{"compound": "MnNiAl2", "space_group": "I4/mmm", "method": "r2SCAN meta-GGA", "E_f [eV/atom]": -0.42}
{"compound": "hexagonal GeP", "space_group": "No. 194", "expt.": "GeP (C2/m): formation enthalpy -21 kJ/mol (298.15 K)", "method": "r2SCAN meta-GGA", "E_f [eV/atom]": -0.02}
{"compound": "pyrite-type MgTe2", "method": "r2SCAN meta-GGA", "E_f [eV/atom]": -0.71}
{"compound": "tetragonal ordered Mg0.25Cd0.5Zn0.25Te", "space_group": "No. 82", "method": "the study of doping limits (r²SCAN+rVV10, against HSE06's band edges)", "n-type doping limit (E_CBM − EF) [eV]": 0.104, "lowest Fermi level attainable by p-type doping, referenced to the VBM [eV]": -0.04}
{"compound": "orthorhombic Ni5Pt6Sn", "space_group": "No. 71", "method": "r2SCAN meta-GGA", "theoretical density [g cm⁻³]": 15.85, "energy relative to the most stable decomposition products [meV atom⁻¹]": 27, "E_coh [eV/atom]": 5.23, "DOS(EF) [per eV per atom]": 0.92}
{"compound": "hexagonal La5Sb3", "space_group": "No. 193", "method": "r2SCAN meta-GGA", "G [GPa]": 30, "tensile modulus [GPa]": 77}
{"compound": "rhombohedral ScHfCN", "space_group": "No. 160", "system": "(10-14) face", "method": "RPA, on RPBE's structures", "CO adsorption energy (RPA) [eV]": -1.08}
{"compound": "Nb2Te", "space_group": "P4/nmm", "method": "optB86b-vdW", "layer exfoliation energy [meV/Å²]": 33.3}
{"compound": "GeSiTe3", "space_group": "P-31m", "method": "r²SCAN+D4", "bulk modulus K [GPa]": 28}
{"compound": "orthorhombic Pd3S", "space_group": "No. 63", "expt.": "Pd3S (orthorhombic high-temperature phase, Ama2): density 9.58 g/cm³ (quenched, direct density measurement)", "method": "r²SCAN+rVV10", "theoretical density [g cm⁻³]": 9.43, "energy relative to the most stable decomposition products [meV atom⁻¹]": 2, "E_coh [eV/atom]": 4.37, "DOS(EF) [per eV per atom]": 0.25}
{"compound": "TaGe", "space_group": "P213", "method": "r2SCAN meta-GGA", "theoretical band gap Eg [eV]": 0.00}
{"compound": "orthorhombic YNiAg", "space_group": "No. 63", "system": "(0 1 0) face, NSP calculation", "method": "r2SCAN meta-GGA", "vacuum work function [eV]": 3.94}
{"compound": "Y3GaO6", "space_group": "Cmc21", "expt.": "band gap 5.49 eV (powder, UV-visible absorption)", "method": "G0W0 with spin-orbit coupling", "theoretical band gap Eg [eV]": 6.03}
{"compound": "SrHfAs2", "space_group": "R-3m", "method": "r²SCAN+rVV10", "bulk modulus K [GPa]": 77}
{"compound": "Y2Pd4Zn3", "space_group": "Cmce", "system": "(132) surface", "method": "r2SCAN meta-GGA", "E_surf [J m⁻²]": 1.41}
{"compound": "NbAs", "space_group": "I41md", "system": "partner: Ag(111)", "method": "a learned potential, on a structure that it relaxed and DFT didn't", "work of adhesion to Ag(111) from a machine-learning potential (structure relaxed with the potential, not with DFT) [J m⁻²]": 2.87, "wetting ratio with Ag(111) from a machine-learned potential (structure relaxed with that potential, not with DFT)": 1.17}